Computed values

| compound | space group | measured | functional | mean atomic volume [Å3/atom] |
|---|---|---|---|---|
| trigonal Lu₃ScOs₈ | P3m1 | - | DFT-PBE | 17 |
| trigonal Ga₅Al₃N₃SbAs₄ | P3m1 | - | DFT (LDA) | 18 |
| hexagonal W₂MoN₃ | P6̄2m | - | DFT-PBE | 10 |
| orthorhombic Mo₂Se₃Te | Pmc2₁ | - | PBE+D3(BJ) | 21 |
| monoclinic TaV₄ | C2/m | - | PET-OMAD-S (machine-learned potential) | 14 |
| trigonal GaBNAs | P3m1 | - | PET-OMat-S (machine-learned potential) | 13 |
| AlBNSb | P-6m2 | - | PBE+D3(BJ) | 16 |
| monoclinic Sn₂Sb₂Se₂Te₃ | Cm | - | DFT-PBEsol | 31 |
| rhombohedral SnCdTe₂ | R3̄m | - | DFT (LDA) | 28 |
| hexagonal close-packed Mg | - | volume 23.79 Å³/atom (diffraction) | MEAM (force field) | 23 |
| PbNbO3 | Pm-3m | - | DFT-r2SCAN | 13 |
| orthorhombic Ag₂Bi₂TeSCl₄ | Amm2 | - | DFT-PBEsol | 25 |
| orthorhombic SnSi₃Ge₄ | Amm2 | - | DFT-PBE | 24 |
| antifluorite K₂O | - | volume 22.22 Å³/atom (diffraction) | DFT-PBEsol | 21 |
| rhombohedral InS | R3m | InS (Pnnm): volume 23.29 Å³/atom (diffraction) | PET-MAD-S 1.6+D3(BJ) (machine-learned potential) | 26 |
| matlockite-type BaFI | - | volume 28.74 Å³/atom (diffraction) | PET-MAD-S 1.6 (machine-learned potential) | 29 |
| delta-WN | - | volume 10.23 Å³/atom (diffraction) | DFT-PBEsol | 10 |
| monoclinic YAlTaNbO₈ | P2 | - | DFT-PBE | 12 |
| cubic Ag₄BrCl₃ | Pm3̄m | - | DFT-PBEsol | 21 |
| rhombohedral CsKGe₂I₆ | R3m | - | DFT-PBEsol | 40 |
| Sb2S3 | C2/m | Sb2S3 (Pnma): volume 24.25 Å³/atom (173 K, diffraction) | PBE+D3(BJ) | 24 |
| Ag2IBr | P4/mmm | - | vdW-DF2 | 31 |
| monoclinic Cd₂TeSe | Cm | - | DFT-PBE | 33 |
| ScInN2 | P4/mmm | - | DFT-PBE | 12 |